Simulation summary

* Sr₂MnFeO₆ (space group #123), [110], [001] shear strain component = +0.75%: r2SCAN+rVV10 magnetic moment 0.7 μB per atom
* potassium hexafluoromanganate(IV) (space group #225): DFT-r2SCAN largest atomic spin magnetic moment 2.781 Bohr magnetons
* β-germanium nitride: MACE-MPA-0 (machine-learned potential) cell volume per atom 13 Å3/atom
* In2PAs (space group P3m1): r2SCAN+D3(BJ) cell volume per atom 27 Å3/atom
* Ti₅SiN₈ (space group #216), +2% (001) biaxial strain: DFT-PBE directionally averaged hole effective mass (harmonic mean) 0.583 m₀, E_strained − E_unstrained 9.437 meV per atom, mean in-plane stress σ∥ (positive = tensile) 7.116 GPa
* BO₂N, two-dimensional (2D) nanosheet, uniaxial ΔL/L0 = -1% along the in-plane direction orthogonal to a shortest lattice vector: DFT-PBEsol (remark: without LO-TO splitting) highest phonon wavenumber at q = 0 (without LO–TO splitting) 1322 cm-1
* PtMoTe₄ (space group #10): r2SCAN+rVV10 unit-cell parameter a 5.864 Å, b-axis lattice constant 3.769 Å, cell length c 7.075 Å, ρ_calc 8.515 g cm⁻³, average nearest-neighbor distance 2.706 Å, conventional unit cell angle β 92.01 degrees
* nickel disilicide (space group #225): revPBE lowest q = 0 optical phonon frequency ν_opt (minus sign if imaginary) 303.5 cm-1
* BaSrZr₂O₆ (space group #38), -1% (001) biaxial strain: DFT-PBEsol E_strained − E_unstrained 3.023 meV per atom, mean in-plane stress σ∥ (positive = tensile) -3.171 GPa
* WSSe (space group #164): PW91 (remark: doubtful: it includes the strain energy of another functional's geometry) E_f -0.7 eV/atom
* Zr₃Mo₂N₅ (space group #166), at 4 GPa: PET-MAD-S 1.6 (machine-learned potential) cell volume per atom 11 Å3/atom
* ZrNbRu₂Si₂ (space group #6), at 8 GPa: PET-OMAD-S (machine-learned potential) cell volume per atom 14 Å3/atom
* Rb2PbO3 (space group Cmc21), -3% biaxial strain in the (001) plane, other dimensions held: revPBE+D3(BJ) theoretical min. direct gap 1.520 eV
* LiRhAl₂ (space group #225): PET-OMAD-S (machine-learned potential) cell volume per atom 13 Å3/atom [measured: volume = 13.35 Å³/atom (diffraction)]
* PbSb (space group #123): DFT-PBEsol density of states within about 0.2 eV of the Fermi energy 0.617 states/eV per atom
* HfWO₅ (space group #107): revPBE (remark: doubtful) average electron effective mass 0.45 m₀
* MgZnSnO₄ (space group #74), +2% (001) biaxial strain: DFT-PBEsol (remark: doubtful) directionally averaged hole effective mass (harmonic mean) 1.540 m₀
* Pb2Si3C3Sn2 (space group R3m): DFT-r2SCAN E_f 0.4 eV/atom
* Zn₃SSeTe (space group #44): PET-OMat-S (machine-learned potential) (remark: without LO-TO splitting) highest phonon wavenumber at q = 0 (without LO–TO splitting) 266 cm-1
* TaWMo₂As₄ (space group #187): DFT-r2SCAN density of states within about 0.2 eV of the Fermi energy 0.990 states/eV per atom
* Zr2S3Se (space group P3m1): DFT (LDA) directionally averaged hole effective mass (harmonic mean) 0.291 m₀
* Zr₄AlGe (space group #187): PET-OMAD-S (machine-learned potential) (remark: without LO-TO splitting) highest phonon wavenumber at q = 0 (without LO–TO splitting) 306 cm-1
* HfNbTi₂O₈ (space group #47), -3.6% (001) biaxial strain: DFT-r2SCAN cell volume per atom 11 Å3/atom
* SrCaHf₂O₆ (space group #25): WC (remark: doubtful) directionally averaged hole effective mass (harmonic mean) 1.742 m₀
* Fe2Co2PtNi (space group P4mm), +3.6% biaxial strain in the (001) plane, other dimensions held: DFT-PBE theoretical band-gap energy 0.0 eV
* TaW2 (space group Fmmm), +0.75% biaxial strain in the (001) plane: DFT-PBE longest Ta bond length in the first coordination shell 2.816 Å, (001) out-of-plane strain -0.704 %
* copper selenate (space group #63), -1.5% uniaxial deformation along [100]: SevenNet-0 (machine-learned potential) cell volume per atom 13 Å3/atom
* gallium tantalate (space group #36), -2% (010) biaxial strain: DFT-PBE cell volume per atom 13 Å3/atom
* titanium dioxide (space group #227), (110)-plane biaxial strain: -2.25%, cell clamped out of plane: DFT-PBEsol lowest q = 0 optical phonon frequency ν_opt (minus sign if imaginary) -128.6 cm-1, mean clamped-ion dielectric constant 3.193, directionally averaged long-wavelength refractive index 1.787 [measured: unstrained TiO2 (anatase, I41/amd): refractive index = 2.52 (mean index); unstrained TiO2 (rutile, P42/mnm): electronic permittivity = 7.3 (square of refractive index)]
* In₂GaAlO₆ (space group #187), -1.5% (112̄0) biaxial strain: DFT-PBE E_strained − E_unstrained 4.483 meV per atom, mean in-plane stress σ∥ (positive = tensile) -4.014 GPa
* Li₈MgCo₄Hg₃ (space group #111): DFT-PBE cell volume per atom 15 Å3/atom
* CuFeSeTe (space group #25): DFT (LDA) largest atomic spin magnetic moment 2.794 Bohr magnetons